Simulation summary

HSE06 hybrid DFT gives triclinic silver tetrachlorogallate (P-1) a calculated smallest valence-to-conduction band separation at the same k-point of 4.72 eV.

HSE06 hybrid DFT gives Mg2ScCr3O8 (C2) a calculated smallest valence-to-conduction band separation at the same k-point of 4.87 eV.

HSE06 hybrid DFT gives monoclinic neodymium copper selenide (NdCuSe₂) (P2₁/c) (remark: 4f levels left out) a calculated smallest valence-to-conduction band separation at the same k-point of 1.62 eV.

r2SCAN meta-GGA gives orthorhombic KBaAsO₄ (Pnma) a calculated smallest valence-to-conduction band separation at the same k-point of 4.95 eV.

HSE06 hybrid DFT predicts that orthorhombic rubidium gallium hydride (RbGaH₂) (Cmcm) has a calculated smallest valence-to-conduction band separation at the same k-point of 1.65 eV.

r2SCAN meta-GGA predicts that tetragonal lithium aluminum disulfide (I-42d) has a calculated smallest valence-to-conduction band separation at the same k-point of 4.04 eV.

HSE06 hybrid DFT gives monoclinic RbFe(O₂)(S₂O₆) (P2/m) a calculated smallest valence-to-conduction band separation at the same k-point of 2.47 eV and a theoretical density of 3.03 g/cc.

r²SCAN+U+rVV10 gives FeCl3 (R-3c) a calculated smallest valence-to-conduction band separation at the same k-point of 1.99 eV.

HSE06 hybrid DFT predicts that rhombohedral holmium lutetium aluminum sulfide (Ho₂LuAlS₆) (R3) (remark: 4f levels left out) has a calculated smallest valence-to-conduction band separation at the same k-point of 3.35 eV.

HSE06 hybrid DFT gives cubic thorium arsenide (Th₃As₄) (I-43d) a calculated smallest valence-to-conduction band separation at the same k-point of 0.74 eV. When it is measured, the band gap is 0.39 eV (experimental value quoted from Schoenes et al.).

HSE06+D3 gives monoclinic silver bismuth tetraiodide (P2/m) a calculated smallest valence-to-conduction band separation at the same k-point of 2.15 eV, a calculated band gap with SOC of 1.28 eV, a theoretical density of 6.45 g/cc and a formation energy ΔEcp relative to the most competing phases of 8 meV/atom. Measurements on AgBiI4 (alloy, Fd-3m) find a smallest direct gap of 1.8 eV (film, UV-vis absorption). Measurements on AgBiI4 (rudorffite, hexagonal setting, R-3m) find a band gap of 1.72 eV (powder, UV-vis diffuse reflectance).

HSE06 hybrid DFT predicts that cubic Cs₂PtXe (Fm-3m) has a calculated smallest valence-to-conduction band separation at the same k-point of 2.50 eV.

HSEsol gives hexagonal potassium mercury cadmium antimonide (K₃HgCd₂Sb₃) (P-62m) a calculated smallest valence-to-conduction band separation at the same k-point of 0.45 eV, a theoretical density of 4.87 g/cc and a formation energy ΔEcp relative to the most competing phases of 37 meV/atom.

DFT (PBE) predicts that triclinic nickel sulfide (NiS₃) (P1) has a calculated smallest valence-to-conduction band separation at the same k-point of 0.96 eV.

HSE06 hybrid DFT predicts that YBiWO6 (C2/m) has a calculated smallest valence-to-conduction band separation at the same k-point of 3.02 eV and a theoretical density of 7.93 g/cc.

HSE06 hybrid DFT predicts that cubic potassium molybdenum fluoride (KMo₂F₇) (Fm-3m) has a calculated smallest valence-to-conduction band separation at the same k-point of 3.16 eV and a theoretical density of 4.40 g/cc.